Computed values

r2SCAN meta-GGA run on cubic RhBiS in P213 (remark: doubtful: two programs disagree under PBEsol) finished: mean atomic volume = 20 Å³/atom
DFT (PBEsol) run on ferroelectric orthorhombic hafnium oxide, at 5 GPa finished: mean atomic volume = 11 Å³/atom [experimental value: HfO2 (P21/c) at ambient pressure: volume = 11.53 Å³/atom (diffraction)]
HISS run on tetragonal Au4CuSi in P4/mmm finished: mean atomic volume = 18 Å³/atom
HSE06 hybrid DFT run on Mg2Si in Fm-3m, at 6 GPa finished: mean atomic volume = 19 Å³/atom [experimental value: Mg2Si (Fm-3m) at ambient pressure: volume = 21.34 Å³/atom (diffraction)]
PBE0+SOC run on monoclinic SrZrBi2O8 in C2/m finished: mean atomic volume = 14 Å³/atom
DFT-LDA run on hexagonal Ti4Ga3 in P6/mmm finished: mean atomic volume = 15 Å³/atom
HSE06 hybrid DFT run on orthorhombic RuRhAl in Cmcm finished: mean atomic volume = 14 Å³/atom
r2SCAN meta-GGA run on orthorhombic GeSi2 in Imma, -1% biaxial strain in the (001) plane finished: mean atomic volume = 21 Å³/atom
mBEEF run on orthorhombic ordered Mg0.5Hg0.25Zn0.25Te0.25Se0.75 in Pmm2 finished: mean atomic volume = 28 Å³/atom
DFT (PBEsol) run on monoclinic MoTiSiGe3 in C2, -1.5% biaxial strain in the (010) plane finished: mean atomic volume = 15 Å³/atom
DFT (PBEsol) run on pyrargyrite (Ag3SbS3) in R3c finished: mean atomic volume = 21 Å³/atom [experimental value: volume = 21.94 Å³/atom (diffraction)]
DFT (PBEsol) run on rhombohedral nickel carbide, +2.4% biaxial strain in the (0001) plane finished: mean atomic volume = 10 Å³/atom
r2SCAN meta-GGA run on MnF3 in Pm-3m finished: mean atomic volume = 14 Å³/atom [experimental value: MnF3 (C2/c): volume = 12.55 Å³/atom (diffraction)]
r2SCAN meta-GGA run on wurtzite cadmium oxide finished: mean atomic volume = 16 Å³/atom [experimental value: CdO (Fm-3m): volume = 12.94 Å³/atom (diffraction)]
r2SCAN meta-GGA run on cubic Mg6GeO8 in Fm-3m, at 6 GPa finished: mean atomic volume = 9 Å³/atom
AM05 run on YGe in P21/m finished: mean atomic volume = 22 Å³/atom
SevenNet-0 (machine-learned potential) run on rhombohedral KErS2 in R-3m (remark: not the ground state) finished: mean atomic volume = 26 Å³/atom [experimental value: volume = 25.17 Å³/atom (296 K, diffraction)]
N12 run on hexagonal Ti2WC2Si in P63mc finished: mean atomic volume = 11 Å³/atom
DFT (PBEsol) run on YNi3Cu2 in P6/mmm, +0.75% biaxial strain in the (0001) plane finished: mean atomic volume = 14 Å³/atom
HSE06 hybrid DFT run on hexagonal MgTi5 in P-6m2 finished: mean atomic volume = 18 Å³/atom
AM05 run on trigonal AlBN2 in P3m1, at 6 GPa finished: mean atomic volume = 8 Å³/atom
DFT (PBEsol) run on trigonal Th2N2Se in P-3m1, -1% uniaxial strain along [1-100] finished: mean atomic volume = 20 Å³/atom
PBEsol+U run on rhombohedral SnCd2Zn2Te5 in R3m finished: mean atomic volume = 33 Å³/atom
PET-MAD-S 1.6 (machine-learned potential) run on rhombohedral NaAgYInI6 in R3, +1% biaxial strain in the (0001) plane finished: mean atomic volume = 40 Å³/atom